First-principles data

At the HISS level, the monoclinic Ti₅MnIr₆(001) surface (P2/m) (19.8 Å film) (remark: not the ground state) shows an electronic density of states near the Fermi level (within about 0.2 eV) of 0.331 states/eV per atom, a spin polarisation near the Fermi level of -18.17 % and a largest local magnetic moment (spin contribution) of 4.317 μB.
At the TM level, Pb substituting for Zr (site 2 of 2) in Zr3SiO (Cmcm) (5.56% Pb) shows an electronic density of states near the Fermi level (within about 0.4 eV) of 0.473 states/eV per atom.
At the r²SCAN level, the (111) surface of RuIr3 (Pm-3m) (11.0 Å film) shows a work function Φ of 5.38 eV.
According to r2SCAN+rVV10, a neutral P(Ga) center (site 5 of 6) in rhombohedral Ga₆AlP₆As (R3m) (42-atom cell, from the pure elements) has a formation energy of 3.19 eV.
At the HISS level, a neutral V(Pt) center in monoclinic PtAu₃ (C2/m) (32-atom cell) shows an electronic density of states near the Fermi level (within about 0.4 eV) of 0.205 states/eV per atom.
At the HSE06 level, the tetragonal IrNiSn₄(101) surface (P4/mmm) (10.9 Å film) shows a calculated energy gap of 0.00 eV.
According to GGA-PBEsol, a (001) film of PdIn (about 10 Å thick, with Sn for the outermost In) has a work function Φ of 4.37 eV.
At the r²SCAN level, the (100) surface of Fe6Ga2Al (C2/m) (3.9 Å film) (remark: doubtful: the cells may differ in a second way, such as a distortion that only some of them made, so their differences needn't come from the stated change) shows a ⟨d_NN⟩ of 2.493 Å, a separation of the film's two opposite outermost atomic planes of 2.706 Å and a smallest interatomic separation of 2.469 Å.
At the HSE06 level, a Cd(Mg) center in trigonal MgYZn (P31m) (1 in 9) shows an electronic density of states near the Fermi level (within about 0.4 eV) of 0.518 states/eV per atom.
According to r2SCAN+rVV10, the (110) surface of RuIr4Co3 (P4/mmm) (3.7 Å film) has a work function Φ of 5.13 eV.
According to HSE06, orthorhombic Sc₂Se₂Te (Immm) has a calculated widest gap in the density of states around E_F of 1.465 eV and a calculated energy gap between occupied and unoccupied states of 1.465 eV.
At the r2SCAN+SOC level, a Pb(Pt) center in cubic PtCu₃ (Pm3̄m) (1 in 8) (remark: doubtful: it includes the strain energy of another functional's geometry) shows a substitution energy E_sub of 1.37 eV.
According to GGA-PBEsol, a Pt(Ga) center in L21 Co₂MnGa (1 in 8) has an electronic density of states near the Fermi level (within about 0.4 eV) of 0.800 states/eV per atom, a spin polarisation near the Fermi level of 35.93 %, a M_tot per cell of 34.97 μB and a largest local magnetic moment (spin contribution) of 2.704 μB.
According to rev-vdW-DF2, a neutral Ta interstitial in TaMo3S7Te (P3m1) (36-atom cell, from the pure elements) (remark: doubtful: it includes the strain energy of another functional's geometry) has a formation energy of 1.68 eV.
According to HSE06, a Pb(Ge) center in monoclinic CaMnGe₂O₇ (C2) (1 in 6) has a calculated widest gap in the density of states around E_F of 2.791 eV, a calculated energy gap between occupied and unoccupied states of 2.791 eV, a M_tot per cell of 9 μB and a largest local magnetic moment (spin contribution) of 2.721 μB.
According to GGA-PBEsol, a neutral V(Te) center (next to 2 Sn and 1 Zr) in orthorhombic ZrSnTe₄ (Imma) (24-atom cell, from the pure elements) has a formation energy of 0.71 eV.
According to GGA-PBEsol, rhombohedral AuIn₄Sb (R3̄m) (remark: without LO-TO splitting) has an ω_max(Γ) of 129 cm-1.
At the r²SCAN level, the rhombohedral ordered Ag₃In₀.₅Al₀.₅(112̄0) surface (R3̄) (3.8 Å film) shows a surface energy σ of 0.96 J/m2.
According to HSE06, a neutral Ga vacancy (4-fold site) in ZnGa5O8 (I-4m2) (28-atom cell) has an electronic density of states near the Fermi level (within about 0.4 eV) of 0.174 states/eV per atom.
At the HSE06+D3(BJ) level, monoclinic InGa₅Se₅S (Cm) shows a calculated energy gap of 1.79 eV.
According to PET-OMat-S (machine-learned potential), the rhombohedral ordered Sc₀.₂In₀.₆Ga₀.₂N(112̄0) surface (R3m) (3.4 Å film) has a surface energy σ of 1.08 J/m2.
According to rMS-RPBEl, Ge substituting for Al in Nb4AlC2P (P-6m2) (1 in 4) (remark: doubtful: it includes the strain energy of another functional's geometry) has a substitution energy E_sub of -0.03 eV.
Measurements on LiMnO2 (Pmmn) find an ordered moment of 3.69 μB (for Mn, at 11 K, by neutron diffraction, on a powder). According to PBEsol0, orthorhombic LiMnO₂ (Fddd) has a calculated widest gap in the density of states around E_F of 4.221 eV, a calculated energy gap between occupied and unoccupied states of 4.221 eV and a largest local magnetic moment (spin contribution) of 3.446 μB.
At the r2SCAN+D3(BJ) level, the tetragonal Cd₃SnSe₄(100) surface (I4̄2m) (12.5 Å film) shows a VBM depth below vacuum of 5.48 eV.